HSE06 predicts that Mg1 O4 Sn3 [Cmcm, orthorhombic] (using the MgZn3O4 cell parameters) has a theoretical band gap of 0.0 eV.
r2SCAN predicts that C2 Mg1 N4 Zn1 [R-3m, rhombohedral] (superlattice with 1/1 periodicity) has a volume of 11 Å³/atom.
PBEsol predicts that BaO2 [Immm] (remark: without LO-TO splitting) has a top optical phonon of 884 cm-1. When BaO2 (I4/mmm) is measured, the highest zone-centre phonon is 843 cm⁻¹ (powder, Raman).
r²SCAN+rVV10 gives CaF2-type NiSi2 (-1% biaxial strain parallel to (001)) a volume of 13 Å³/atom. Experiment gives unstrained NiSi2 (Fm-3m) a volume of 13.17 Å³/atom (diffraction).
PBEsol predicts that Al3 Co1 Ni1 Ru1 [P4mm, tetragonal] has a resistivity times mean free path, ρλ (along c) of 25.93 10⁻¹⁶ Ω m², a Poisson's ratio (Hill average) of 0.259, a longitudinal speed of sound in a polycrystal of 7.036 km/s, a transverse speed of sound in a polycrystal of 4.016 km/s and an elastic Debye temperature of 578.4 K.
r2SCAN predicts that Ge5 S1 Se2 Te2 [R3m, rhombohedral] (+1% biaxial strain parallel to (0001)) has a lattice constant a of 4.044 Å, a lattice constant c of 52.89 Å, a density of 5.377 g/cm³, a mean distance to the nearest neighbour of 2.695 Å, a shortest distance from Te to its first shell of neighbours of 2.781 Å and a longest distance from Te to its first shell of neighbours of 3.275 Å.
PBEsol gives Hg4 S1 Se2 Te1 [P-4m2, tetragonal] (using the Cd4SSe2Te cell parameters) (remark: without LO-TO splitting) a top optical phonon of 233 cm-1.
LDA (VWN) gives C1 N3 Ta2 W2 [Pm, monoclinic] a density of states within about 0.2 eV of the Fermi level of 0.252 states/eV per atom.
vdW-DF3-opt1 predicts that CdZn3TeSSe2 [Amm2] has an energy of mixing from CdZn3S2Se2 and CdZn3Te2Se2 in the Amm2 structure of 52.88 meV/atom.
r2SCAN predicts that Cl5 Cs2 Ge1 I1 [I4mm, tetragonal] (remark: without LO-TO splitting) has a top optical phonon of 298 cm-1.
TM predicts that Cs3 F4 Tl1 [R3m, rhombohedral] (+2% biaxial strain parallel to (0001)) has a theoretical band gap of 4.0 eV.
PET-OMAD-S (machine-learned potential) gives Zr4Si4SeS3 [I4mm] a shear modulus (Hill average) of 80.28 GPa, a Young's modulus (Hill average) of 198.5 GPa, a highest zone-centre vibration of the computed cell of 384.2 cm⁻¹, an energy of mixing from ZrSiS and ZrSiSe in the P4/nmm structure of 9.210 meV/atom, a Poisson's ratio (Hill average) of 0.236 and a longitudinal speed of sound in a polycrystal of 6.602 km/s.
SevenNet-l3i5 (machine-learned potential) predicts that Si4GeSn3 [Cm] has a volume of 26 Å³/atom.
DD-RSH-CAM+SOC gives Br1 Lu1 Mo1 O4 [P-1, triclinic] (uniaxial [001] strain of +1.6%) a theoretical smallest direct gap of 4.659 eV.
HSE06 predicts that Ag3 Cu1 [I4/mmm, tetragonal] has a density of states within about 0.2 eV of the Fermi level of 0.234 states/eV per atom and a mean Fermi velocity of 14.70 10⁵ m/s.
PBEsol predicts that Mo1 Zn3 [Pmm2, orthorhombic] (remark: without LO-TO splitting) has a top optical phonon of 261 cm-1.
GFN1-xTB (tight binding) predicts that ordered InP0.5As0.5 [P3m1, trigonal] has a volume of 27 Å³/atom.
PET-MAD-S 1.6 (machine-learned potential) gives As2 Pd1 [Pnnm, orthorhombic] an energy of formation of -0.3 eV/atom.
HSE06 predicts that Co2FeAl [Fm-3m] (-1% biaxial strain in the (001) plane) (remark: without LO-TO splitting) has a top optical phonon of 358 cm-1.
PBEsol gives As1 Mo1 [P4/nmm, tetragonal] a volume of 15 Å³/atom.
PBEsol gives Ca1 F6 Hg1 Zn1 [Imm2, orthorhombic] a volume of 13 Å³/atom.
r2SCAN predicts that Hf3Rh6Zn2Ga [Immm] (remark: without LO-TO splitting) has a top optical phonon of 204 cm-1.
HISS predicts that Ru1 Ti2 [Cmcm, orthorhombic] has a density of states within about 0.2 eV of the Fermi level of 0.516 states/eV per atom.
MS1 predicts that ordered MgSe0.4Te0.6 [R3m, rhombohedral] has a mean electron mass of 0.24 m_e.
LDA predicts that Al5 Sr1 [F-43m, cubic] (remark: doubtful) has a density of states within about 0.2 eV of the Fermi level of 0.587 states/eV per atom.
optB88-vdW gives Sb1 Sc1 Sn1 Te4 [R3m, rhombohedral] a mean electron mass of 0.26 m_e.
GW (G0W0 from HSE06) predicts that SiC [P3m1] has a theoretical band gap of 3.0 eV. Measurements on SiC (4H, P63mc) find a band gap of 3.23 eV (300 K).
r2SCAN gives rhombohedral perovskite LaAlO3 (+0.75% shear deformation between [1-100] and [11-20]) a mean distance to the nearest neighbour of 2.024 Å.
HSE06 predicts that Be1 Li1 N1 [P63/mmc, hexagonal] has a theoretical band gap of 4.7 eV.
rVV10 predicts that As1 Ca1 Ge1 Ru2 [I4mm, tetragonal] (-0.5% biaxial strain parallel to (100)) has a density of states within about 0.2 eV of the Fermi level of 0.569 states/eV per atom, an energy relative to the unstrained cell of 0.515 meV/atom and a mean in-plane stress, positive in tension of -0.899 GPa.
HSE06 gives Ba3 O8 V2 [R-3m, rhombohedral] a theoretical band gap of 5.5 eV. In experiments on it, the band gap is 3.8 eV (powder, diffuse reflectance).
PBEsol gives C3 Hf2 Mo1 [P-3m1, trigonal] a density of states within about 0.2 eV of the Fermi level of 0.240 states/eV per atom, a shear modulus (Hill average) of 204.9 GPa, a Young's modulus (Hill average) of 496.0 GPa, an elastic constant C11 of 544.5 GPa, an elastic constant C12 of 141.6 GPa and an elastic constant C13 of 166.6 GPa.